DFT results

* C3 Ti1 V4 [#194], external pressure of 5 GPa: WC density of states within about 0.4 eV of the Fermi level 0.732 states/eV per atom
* Co7 Ge6 Hf4 [#229], external pressure of 5 GPa: DFT-PBEsol (remark: doubtful: the average over energy may be far from the value at the Fermi level itself, and can even change the other way) density of states within about 0.4 eV of the Fermi level 0.436 states/eV per atom
* Mo2 Re1 S8 W1 [#187], +3% axial strain in the [11-20] direction: PBE+D3(BJ) density of states within about 0.4 eV of the Fermi level 0.267 states/eV per atom, energy relative to the unstrained cell 7.340 meV/atom, uniaxial stress, positive in tension 4.307 GPa
* C6 Ta5 [#193], with the lattice vectors of Ta5N6: DFT-PBEsol density of states within about 0.4 eV of the Fermi level 0.353 states/eV per atom
* ordered W0.125Mo0.875N [#10], +1% axial strain in the [100] direction: DFT (r2SCAN) density of states within about 0.4 eV of the Fermi level 0.383 states/eV per atom
* Mn1 S2 [#227], without spin polarization: DFT-PBEsol density of states within about 0.4 eV of the Fermi level 1.383 states/eV per atom, energy relative to the ferromagnetic start 613.0 meV per Mn atom
* NaNiO2 [Cmcm], spins alternating (010) planes: DFT-PBEsol (remark: doubtful: the average over energy may be far from the value at the Fermi level itself, and can even change the other way) density of states within about 0.4 eV of the Fermi level 0.387 states/eV per atom
* MnPd2Sb [P4/mmm], spins alternating (100) planes: AM05 density of states within about 0.4 eV of the Fermi level 0.609 states/eV per atom, largest spin moment on one atom 3.906 μB; vs lab value: MnPd2Sb (Fm-3m): ordered moment = 4.4 μB (for Mn, magnetic and neutron diffraction study)
* Ca3 Cl2 Cu2 O4 [#139], +2.4% axial strain in the [001] direction: DFT-PBE density of states within about 0.4 eV of the Fermi level 0.146 states/eV per atom, energy relative to the unstrained cell 0.151 meV/atom, uniaxial stress, positive in tension 0.342 GPa
* InSb [Pmmn]: DFT (LDA) (remark: doubtful) density of states within about 0.4 eV of the Fermi level 0.535 states/eV per atom
* Hf1 N4 Ta1 Ti2 [#156], sheared by +1.8% between the [0001] and [1-100] axes: DFT-PBE density of states within about 0.4 eV of the Fermi level 0.380 states/eV per atom, energy relative to the unstrained cell 1.080 meV/atom, shear stress 1.822 GPa
* O8 Ti3 W1 [#12]: TPSS density of states within about 0.4 eV of the Fermi level 0.499 states/eV per atom
* Mo1 Se4 Sn1 [#11], sheared by +1.5% between the [010] and [100] axes: PBE+D3(BJ) density of states within about 0.4 eV of the Fermi level 0.355 states/eV per atom, energy relative to the unstrained cell 0.669 meV/atom, shear stress 0.616 GPa
* Co1 Ir1 [#166], +2.4% [0001] uniaxial strain, lateral dimensions fixed: DFT-PBE density of states within about 0.4 eV of the Fermi level 1.291 states/eV per atom, largest spin moment on one atom 1.562 μB
* B2 C1 Mo3 [#38], with the lattice vectors of Ta3CB2: DFT-PBEsol density of states within about 0.4 eV of the Fermi level 0.506 states/eV per atom
* TiZr2Ta5Si4 [Cmm2], -1% uniaxial strain along [010]: DFT-PBEsol density of states within about 0.4 eV of the Fermi level 0.587 states/eV per atom, energy relative to the unstrained cell 1.456 meV/atom, uniaxial stress, positive in tension -3.005 GPa
* C3 Nb1 Ta1 Ti1 [#6]: DFT (r2SCAN) density of states within about 0.4 eV of the Fermi level 0.308 states/eV per atom
* CuCr2S4 [Fd-3m], started as I41/amd: MS2 density of states within about 0.4 eV of the Fermi level 0.368 states/eV per atom, spin polarisation near the Fermi level 62.45 %, largest spin moment on one atom 2.819 μB
* Al1 B2 Sb3 [#156]: rev-vdW-DF2 density of states within about 0.4 eV of the Fermi level 0.353 states/eV per atom
* Hf1 N3 Nb1 Ti1 [#164], +3% axial strain in the [0001] direction: DFT-PBEsol density of states within about 0.4 eV of the Fermi level 0.399 states/eV per atom, energy relative to the unstrained cell 8.648 meV/atom, uniaxial stress, positive in tension 8.685 GPa
* ordered ZnSe0.5Te0.5 [#10], with the lattice vectors of Mn2SeTe: WC (remark: doubtful) density of states within about 0.4 eV of the Fermi level 0.362 states/eV per atom
* Mo3 Re1 S4 Se4 [#6], -2.4% equibiaxial strain in (001): DFT-PBE density of states within about 0.4 eV of the Fermi level 0.221 states/eV per atom
* LiTiS2 [C2/m], on the lattice of LiCrS2: DFT-PBEsol density of states within about 0.4 eV of the Fermi level 0.458 states/eV per atom
* Al1 In3 N2 P2 [#8]: DFT (r2SCAN) density of states within about 0.4 eV of the Fermi level 0.084 states/eV per atom, energy relative to the Amm2 order 28.63 meV/atom